Simulation summary

[DFT-HSE06] Mg6Bi2N(111) (Fm-3m), slab thickness = 5.2 Å: calculated band gap = 0.00 eV
[DFT-HSE06] Cu2FeAlO4 (P-3m1): calculated band gap = 1.58 eV
[DFT-r2SCAN] NiB(110) (I41/amd), slab thickness = 5.2 Å: calculated band gap = 0.00 eV; vs experiment: bulk NiB (Cmcm): band gap = 0 eV (metallic, no gap)
[DFT-PBEsol] Sc5CuZn4(110) (P4/mmm), slab thickness = 9.3 Å: calculated band gap = 0.00 eV
[r2SCAN+SOC] RuPtO4(010) (P21/c), slab thickness = 9.0 Å: calculated band gap = 0.00 eV
[HSE03] Zr3FeCu(100) (C2/m), slab thickness = 3.9 Å: calculated band gap = 0.00 eV
[DFT-HSE06] GeTe (P212121), sheet, 1 layer: calculated band gap = 1.62 eV; vs experiment: bulk GeTe (distorted rock salt, R3m): band gap = 0.6 eV
[DFT-HSE06] CoPtSi (F-43m): calculated band gap = 0.00 eV
[DFT-HSE06] Ag2AlTe3 (Cc): calculated band gap = 0.00 eV
[DFT-r2SCAN] ScAg2Zn(010) (Cmcm), slab thickness = 10.2 Å: calculated band gap = 0.00 eV
[DFT-HSE06] Al2BAs3 (Imm2): calculated band gap = 1.44 eV
[DFT-HSE06] La4Se7S (P1): calculated band gap = 0.68 eV
[r2SCAN+D4] SbSeCl (R-3m), sheet, 5 layers: calculated band gap = 1.09 eV
[DFT-r2SCAN] Hf2S3Te (C2/m), freestanding sheet, number of layers: 4: calculated band gap = 0.17 eV
[PBEsol+D3(BJ)] Zn2Sn2NAs3 (P1): calculated band gap = 0.00 eV
[DFT-PBEsol] MgZr3 (Pmmn): calculated band gap = 0.00 eV